DFT results

1. Al₅AuSi₄ [Amm2]: r2SCAN magnetization M 0.00 μB per atom
2. GaIn₂MnO₆ [P-6m2]: r2SCAN+U heat of formation -2.01 eV per atom
3. CuAl2-type iron distannide, (112)-oriented surface: r2SCAN work function 4.22 eV
4. distrontium copper trioxide [Immm]: r2SCAN average volume per atom 14.5 A^3/atom [experiment: volume 14.54 Å³/atom (diffraction)]
5. Mo₂O₆Sn [P2₁]: r2SCAN average volume per atom 11.5 A^3/atom
6. CrHfSn₂ [I4/mmm]: r2SCAN mass per unit volume 9.28 g/cc, decomposition energy ΔE_d (compound minus competing phases) 104 meV atom⁻¹, E_coh per atom 4.19 eV per atom, D(E_F) 0.49 per eV per atom
7. AlMo₃O₆ [R32]: r2SCAN average volume per atom 10.0 A^3/atom
8. Co₉Ta₂Ti [P4/mmm]: r2SCAN mass per unit volume 11.08 g/cc, decomposition energy ΔE_d (compound minus competing phases) 35 meV atom⁻¹, E_coh per atom 5.36 eV per atom, D(E_F) 0.68 per eV per atom
9. O₇SrW₂ [P-1]: r2SCAN mass per unit volume 6.51 g/cc, decomposition energy ΔE_d (compound minus competing phases) 30 meV atom⁻¹, E_coh per atom 6.39 eV per atom
10. Bi₃GdO₆ [Pnna]: r2SCAN+rVV10 (remark: the magnetic order is undecided) magnetization M 0.00 μB per atom
11. CaO₄Zn₃ [Cm]: AFQMC on cohesion (against r2SCAN) AFQMC correction to the cohesive energy -0.06 eV per atom
12. Zn3GaN3 [P212121]: r2SCAN heat of formation -0.16 eV per atom
13. Ga₂O₅Se [P2₁/c]: r2SCAN+rVV10 mass per unit volume 4.56 g/cc, decomposition energy ΔE_d (compound minus competing phases) 32 meV atom⁻¹, E_coh per atom 4.48 eV per atom
14. O₃PdTi [R-3]: r2SCAN+U bulk modulus B 185 GPa
15. β-Al₉Mn₃Si: r2SCAN mass per unit volume 3.90 g/cc, E_coh per atom 3.83 eV per atom, D(E_F) 0.378 per eV per atom
16. Ge₂ScTb₂ [P4/mbm]: r2SCAN average volume per atom 22.9 A^3/atom
17. Pd₁₅Sn₄Y [P4/mmm], (113)-oriented surface: r2SCAN work function 4.47 eV
18. zinc gallium sulfide [Imma], (011)-oriented surface: r2SCAN ionisation energy 6.20 eV
19. W3Te [P4/nmm]: r2SCAN heat of formation 0.18 eV per atom
20. Nb₃Se₆Ti [P6₃22], double counting: fixed, bands: pbesol, kelvin: 600: PBEsol+DMFT at 600 K with a fixed double counting, paramagnetic paramagnetic DMFT band gap 0.0 eV, mass renormalisation factor within DMFT 2.91, DMFT electronic specific heat coefficient per formula unit 99.7 mJ/(mol K²), largest long-lived local moment along one axis in paramagnetic DMFT 1.03 μ_B, largest equal-time local moment along one axis in DMFT 1.69 μ_B
21. HoO₃V [Pnma]: r2SCAN+U mass per unit volume 7.87 g/cc, decomposition energy ΔE_d (compound minus competing phases) -47 meV atom⁻¹
22. GaLaTe₃ [Cmcm]: r2SCAN+rVV10 average volume per atom 33.4 A^3/atom
23. AlInTe₂ [I4/mcm]: r2SCAN+rVV10 magnetization M 0.00 μB per atom
24. AuSbS3 [Pbcm]: r2SCAN+rVV10 heat of formation -0.16 eV per atom
25. Ni2Mo3Cl14 [C2/m]: r2SCAN+U+rVV10 heat of formation -1.14 eV per atom
26. Bi₂O₆Te [Cmce], (131)-oriented surface: r2SCAN ionisation energy 6.81 eV
27. As₂HfNi [R-3m]: r2SCAN+rVV10 heat of formation -0.74 eV per atom
28. AlCo₆Ge [P4/mmm]: r2SCAN average volume per atom 11.3 A^3/atom
29. FeF3 [P21/m]: r2SCAN+U elastic shear modulus 38 GPa, Young modulus 78 GPa
30. AlCa₃O₁₂TbTi₃ [Ia-3]: B3LYP heat of formation -3.48 eV per atom
31. CoZn [C2221]: r2SCAN average volume per atom 12.2 A^3/atom
32. As₂BeMn₆Nb₆Si₃ [P321]: r2SCAN mass per unit volume 7.17 g/cc, decomposition energy ΔE_d (compound minus competing phases) -2 meV atom⁻¹, E_coh per atom 5.05 eV per atom, D(E_F) 0.58 per eV per atom